Computed values

We ran r2SCAN on TaRe2SiN2 (space group P-3m1) and found that its volume is 13 Å³/atom. We ran r2SCAN on LaThAl₂ (space group Amm2, no. 38) (ISPIN = 1) and found that its volume is 28 Å³/atom. We ran r2SCAN on Ca₂YF₇ (space group P1̄, no. 2) and found that its volume is 12 Å³/atom. When CaO₂ (space group I4/mmm, no. 139) is calculated with r2SCAN+rVV10, the volume is 12 Å³/atom. We ran HSE06 on Cs₃AuC₄ (space group I4/mmm, no. 139) and found that its volume is 35 Å³/atom. When Li4OI2 (space group I4/mmm) is calculated with PBE, the volume is 20 Å³/atom. We ran r2SCAN on RbNa₂ScF₆ (space group R3c, no. 161) and found that its volume is 15 Å³/atom. When BaBiF₆ (space group P1, no. 1) is calculated with r2SCAN+rVV10, the volume is 15 Å³/atom. We ran r2SCAN on LuAuIn (space group P6̄2m, no. 189) (ISPIN = 1) and found that its volume is 22 Å³/atom. When chalcopyrite CuAlSe₂ is calculated with HSE06, the volume is 22 Å³/atom. In experiments on it, the volume is 21.54 Å³/atom (diffraction). When Th₂CdAl₃ (space group P6/mmm, no. 191) is calculated with r2SCAN, the volume is 24 Å³/atom. We ran r2SCAN on HfCrSi (space group Pnma, no. 62) (ISPIN = 1) and found that its volume is 15 Å³/atom. We ran r2SCANh on YAlCl6 (space group P312) and found that its volume is 28 Å³/atom. When HfS₂ (space group P3̄m1, no. 164) is calculated with PBE, the volume is 26 Å³/atom. When Ca₄Fe₂Al₂O₁₁ (space group I4/m, no. 87) is calculated with r2SCAN, the volume is 11 Å³/atom. When Ba₄Zn₃Ga₅ (space group P6̄m2, no. 187) is calculated with r2SCAN, the volume is 29 Å³/atom. We ran r2SCAN+rVV10 on TlCuHgTe2 (space group Pnma) and found that its volume is 29 Å³/atom. When Cs₄PdSn₄ (space group C2/c, no. 15) is calculated with r2SCAN, the volume is 43 Å³/atom. When Zr₁₀Sb₇ (space group P3̄1m, no. 162) is calculated with r2SCAN, the volume is 22 Å³/atom. When vacancy-ordered double perovskite Rb₂SnBr₆ is calculated with vdW-DF3-opt2, the volume is 33 Å³/atom. We ran r2SCAN+rVV10 on Mg₃SnI₄ (space group P2₁/m, no. 11) and found that its volume is 38 Å³/atom. When CuAuI₄ (space group C2/c, no. 15) is calculated with HSE06, the volume is 38 Å³/atom. When CdS2O7 (space group C2) is calculated with r2SCAN, the volume is 14 Å³/atom. We ran PBE on CsTi3Sb5 (space group P6/mmm) and found that its volume is 30 Å³/atom.